DFT results

[GGA-PBEsol] KH2PO3S (Cm), -0.5% biaxial strain in the (010) plane: lattice constant a = 6.457 Å, lattice constant b = 6.273 Å, lattice constant c = 5.877 Å, density = 2.249 g/cm³, mean distance to the nearest neighbour = 1.501 Å, shortest distance from P to its first shell of neighbours = 1.556 Å [lab value: KH2PO3S (Cm): a = 6.549, b = 6.317, c = 5.894 Å (293 K, X-ray diffraction, on the paper's own axes)]
[GGA-PBE] Ga3PAsSb (No. 8): lattice constant a = 13.63 Å, lattice constant b = 4.114 Å, lattice constant c = 5.813 Å, density = 4.920 g/cm³, mean distance to the nearest neighbour = 2.456 Å, β of the conventional cell = 115.2 °
[PBE+U] Sr2Gd2Pd5P5 (No. 63): lattice constant a = 4.150 Å, lattice constant b = 31.88 Å, lattice constant c = 8.272 Å
[GGA-PBEsol] BaGeO3 (No. 194): lattice constant a = 5.712 Å, lattice constant c = 4.919 Å, density = 6.163 g/cm³, mean distance to the nearest neighbour = 2.107 Å, shortest distance from Ba to another atom = 2.862 Å [lab value: BaGeO3 (hexagonal): density = 4.73 g/cm³]